crystal	symmetry	lab value	theory	volume [Å³ per atom]
Na3Ca3AlAs4	P63mc	volume 25.07 Å³/atom (diffraction)	r²SCAN+rVV10	24.7